DFT results

We ran r2SCAN+rVV10 on CsPd2Sb (space group Pmmn) and found that its formation energy E_f of the most favorable swap defect between two different elements is 1.93 eV.

We ran PBEsol on RuNb₁₁Si₂₄ (space group C222, No. 21) and found that its shear modulus G is 146 GPa and its Young's modulus is 348 GPa.

When Sc₂NiO₄ (space group P4₁22, No. 91) is calculated with r2SCAN+U, the volumetric mass density is 4.32 g cm⁻³ and the energy relative to the most stable decomposition products is 82 meV/atom.

We ran r2SCAN on KB₃SeO₇ (space group P2₁/c, No. 14) and found that its depth of the hole polaron level is 1.78 eV and its STH binding energy is 0.74 eV.

We ran r2SCAN on Si6C6H7 (space group Cc) and found that its volume is 11 Å^3/atom.

When GaAl3Te5 (space group R32) is calculated with the study of doping limits (r2SCAN+rVV10, against HSE06's band edges), the Fermi-level limit for hole doping, measured upward from the top of the valence band is 0.34 eV, the n-type doping limit below the conduction band minimum is 1.27 eV and the lesser of the p-type doping limit above EV and the n-type doping limit below EC is 0.34 eV.

When HeTi₈O₁₆ (space group Cm, No. 8) is calculated with r2SCAN, the net magnetization is 0.0 Bohr magnetons per atom.

When lithium replacing magnesium (Li_Mg) in olivine-type Mg₂SiS₄ is calculated with r2SCAN+rVV10, against HSE06's band edges, the dopant acceptor ionisation energy from the valence-band edge is 0.69 eV and the depth of the deepest CTL from the closest band edge is 0.69 eV.

When LiNbFeSi (space group F-43m) is calculated with r2SCAN, the volume is 12 Å^3/atom.

When Cu3AsS4 (space group I-42m) is calculated with r2SCAN, the volume is 18 Å^3/atom. Measurements on Cu3AsS4 (Pmn21) find a volume of 18.27 Å³/atom (diffraction).

We ran r2SCAN on the (010) face of Zn₂CdS₃ (space group Cmc2₁, No. 36) and found that its surface energy σ is 0.5 J/m2.

When NbAs (space group P4/nmm, No. 129) is calculated with r2SCAN, the net magnetization is 0.0 Bohr magnetons per atom.